## TiIrO4(010) surface (P21/c), 9.7 Å film
DFT-PBE results
computed E_gap: 0.00 eV

## sulfur (S) (Pm-3m), (11-20) surface plane, 16.0 Å film
PBEsol+D3(BJ) results
computed E_gap: 0.00 eV
experiment: bulk S (native sulfur, Fddd): band gap = 2.6 eV (approximate)

## alpha-quartz germanium dioxide
PBE+D3(BJ) results
computed E_gap: 3.53 eV
experiment: band gap = 6.6 eV (hexagonal, quartz type)

## PaC2 (I4/mmm), (001) surface, 12.2 Å film
DFT-PBEsol results
computed E_gap: 0.00 eV

## HfGeZrTiO8 (Pm)
hybrid DFT (HSE06) results
computed E_gap: 3.55 eV

## ordered Cd0.5Zn0.5S (R3m)
DFT-PBEsol results
computed E_gap: 1.15 eV

## AgSe(110) surface (F-43m), 14.8 Å film
DFT-PBE results
computed E_gap: 0.00 eV

## ordered Ge0.25Si0.75O2 (C2)
HSE06@PBE results
computed E_gap: 6.74 eV

## ordered Si0.5Ge0.5O2 (P21)
hybrid DFT (HSE06) results
computed E_gap: 6.01 eV

## ordered Hf0.75Zr0.25S2 (P-3m1)
revPBE results
computed E_gap: 0.82 eV

## α-platinum dioxide (P-3m1)
r2SCAN+D3(BJ) results
computed E_gap: 1.59 eV
experiment: PtO2 (P-3m1): band gap = 1.8 eV (nanostructure, quoted from Jin et al.)

## sodium antimonite (NaSbO2) (C2/c), (001) surface plane, 8.7 Å film
HSE06@PBE results
computed E_gap: 2.85 eV

## C40 CrSi2 (P6222), (0001) surface, 4.2 Å film
LAK results
computed E_gap: 0.00 eV
experiment: bulk CrSi2 (C40, P6222): band gap = 0.35 eV (single crystal)

## LaYO3 (P21/m), (010) surface, 7.5 Å film
DFT-PBEsol results
computed E_gap: 3.03 eV

## InScAl2O6 (P21/c)
PBE0 results
computed E_gap: 4.20 eV

## zinc-blende GaP (F-43m)
DFT-PBEsol results
computed E_gap: 1.52 eV
experiment: band gap = 2.25 eV (p-type)

## rutile SnO2 (P42/mnm), (110) surface, 16.8 Å film
SCAN results
computed E_gap: 1.04 eV
experiment: bulk SnO2 (P42/mnm): band gap = 3.6 eV (bulk)

## PtNiAl2(100) surface (Pmn21), 8.3 Å film
PBE+rVV10L results
computed E_gap: 0.00 eV

## Sn6SiGeO16 (Pmmm)
HSE06@PBE results
computed E_gap: 3.23 eV

## Sn4GeSeTe4 (R3m)
DFT-PBEsol results
remark: doubtful: the gap is so narrow that the bands may be crossed or inverted
computed E_gap: 0.14 eV

## merenskyite (palladium ditelluride), (10-10) surface plane, 14.0 Å film
DFT-PBEsol results
computed E_gap: 0.00 eV
experiment: bulk PdTe2 (C6, P-3m1): band gap = 0 eV (a metal, no gap)

## ordered Sn0.5Ge0.5Se0.5Te0.5 (Pmc21)
HSE06@PBE results
computed E_gap: 0.96 eV

## InCu3O2 (R-3m), (0001) surface, 6.5 Å film
DFT-PBE results
computed E_gap: 0.95 eV

## scheelite hafnium germanate(001) surface, 7.9 Å film
DFT-PBE results
computed E_gap: 3.48 eV

## zinc-blende indium nitride(110) surface, 14.1 Å film
DFT-PBE results
computed E_gap: 0.30 eV
experiment: bulk InN (zincblende, F-43m): band gap = 0.61 eV (direct)

## wurtzite aluminum nitride(10-10) surface (P63mc), 10.9 Å film
HSE06@PBE results
computed E_gap: 3.86 eV
experiment: bulk AlN (2H, P63mc): band gap = 6.2 eV (300 K)

## Te4Se5 (P1)
HSE06@PBE results
computed E_gap: 1.12 eV

## GaAl2P3(010) surface (Imm2), 11.6 Å film
HSE06@PBE results
computed E_gap: 1.96 eV

## TiSiC2(11-20) surface (P3m1), 9.7 Å film
hybrid DFT (HSE06) results
computed E_gap: 1.74 eV

## ordered SrZr0.5Ti0.5O3 (I4/m)
SCAN results
computed E_gap: 3.20 eV

## YTh3 (Pm-3m)
r2SCAN+D3(BJ) results
computed E_gap: 0.00 eV

## barium disulfide (BaS2) (C2/c)
hybrid DFT (HSE06) results
computed E_gap: 2.71 eV
experiment: BaS2 (C2/c): optical gap = 2.7 eV (give or take 0.1, taken as an indirect gap, at room temperature, from a Tauc plot of transmittance, on a polycrystalline film)